Relaxed structures from a DFT study of GaAs (F-43m) with Sb on 6.25% of the As sites (1.4×10²¹ cm⁻³); periodic array of neutral dopants, at the undoped r2SCAN lattice

They can include metastable forms, forms that only their symmetry keeps from distorting, and reference structures, such as a clean host or a free molecule. Many lattices were held, and may come from another functional.

A doped cell (Ga16SbAs15), relaxed in r2SCAN on the undoped crystal's lattice:
{"group": "I-43m", "cell": {"a": 11.336}, "sites": [["As", "6b", 0, 0, 0.5], ["As", "24g", 0, 0.252, 0.748], ["Ga", "8c", 0.1316, 0.1316, 0.8684], ["Ga", "24g", 0.124, 0.124, 0.3752], ["Sb", "2a", 0, 0, 0]]}
